First-principles data

## Ca3TaN3 [#63]
optB88-vdW results
atomic volume: 17.1 Å³/atom

## B2 NiAl [#221], -2% uniaxial strain parallel to [110]
PET-MAD-S 1.6 (machine-learned potential) results
atomic volume: 11.6 Å³/atom
experiment: unstrained NiAl (Pm-3m): volume 11.96 Å³/atom (diffraction)

## ilmenite CdSnO3 [R-3]
PET-OMat-S (machine-learned potential) results
atomic volume: 13.6 Å³/atom

## 2H-WSe2, 1.5 GPa
r²SCAN+rVV10 results
atomic volume: 20.0 Å³/atom
experiment: WSe2 (P63/mmc) at ambient pressure: volume 20.15 Å³/atom (diffraction)

## CaMgVI6 [#149], (0001)-plane biaxial strain: -1%
HSE06+D3 results
atomic volume: 36.5 Å³/atom

## AuZn [#51]
PET-MAD-S 1.6 (machine-learned potential) results
remark: doubtful
atomic volume: 15.6 Å³/atom
experiment: AuZn (Pm-3m): volume 15.58 Å³/atom (diffraction)

## BaPdZn2 [#166], (0001)-plane biaxial strain: +3.6%
r2SCAN results
atomic volume: 25.3 Å³/atom

## Cs3KSe2 [#115]
PBEsol results
atomic volume: 45.3 Å³/atom

## rhombohedral perovskite LaAlO3
PET-MAD-S 1.6 (machine-learned potential) results
atomic volume: 10.8 Å³/atom
experiment: volume 11.05 Å³/atom (diffraction)

## LiHClBr [#8]
LDA results
atomic volume: 18.8 Å³/atom

## Cu3Au-type TiPt3
r2SCAN results
atomic volume: 15.1 Å³/atom
experiment: volume 14.80 Å³/atom (diffraction)

## CsCu2RhCl6 [#148], 6 GPa
PBEsol results
atomic volume: 21.8 Å³/atom

## MgZn3S2Te2 [#5]
r2SCAN results
atomic volume: 24.7 Å³/atom

## stannite-type Cu2HgSiTe4
LDA results
atomic volume: 27.0 Å³/atom

## ScCd3AlO6 [#160], 8 GPa
HSE06 results
atomic volume: 12.7 Å³/atom

## InGaSb2Se2 [#6]
HSE06+D3(BJ) results
atomic volume: 29.4 Å³/atom

## Ru2PdAl2 [Fmm2]
r²SCAN+rVV10 results
atomic volume: 13.6 Å³/atom

## CaMgIn [P4/nmm]
HSE06 results
atomic volume: 28.2 Å³/atom

## Cu3SbTe4 [#121]
PBEsol results
atomic volume: 27.2 Å³/atom

## RuAl [P4/mmm]
LDA results
atomic volume: 12.9 Å³/atom
experiment: RuAl (Pm-3m): volume 13.39 Å³/atom (diffraction)

## In3Ga2AlP6 [#115]
r2SCAN results
atomic volume: 22.9 Å³/atom

## BaSrMg4In2Ga2 [#38]
LDA results
atomic volume: 25.2 Å³/atom

## ReFe2Ni [#123], 2.5 GPa
r2SCAN results
atomic volume: 11.8 Å³/atom

## InGaAl2N4 [#111], (110)-plane biaxial strain: +0.8%
PBEsol results
atomic volume: 12.0 Å³/atom

## VW [#11]
HISS results
atomic volume: 14.4 Å³/atom

## NaLiZnS2 [#156]
r2SCAN results
atomic volume: 18.2 Å³/atom

## LaNiZn4 [#187]
OFR2 results
atomic volume: 16.6 Å³/atom

## LiAuP2 [Cm]
r2SCAN results
atomic volume: 19.5 Å³/atom

## L10 CrPt
r2SCAN results
atomic volume: 14.3 Å³/atom

## MgTlO6I [#149]
MACE-MPA-0 (machine-learned potential) results
atomic volume: 12.8 Å³/atom

## Ti2PdAu3 [#99]
r²SCAN+SOC results
atomic volume: 16.3 Å³/atom

## CsSrIrH6 [F-43m]
r²SCAN+SOC results
atomic volume: 15.2 Å³/atom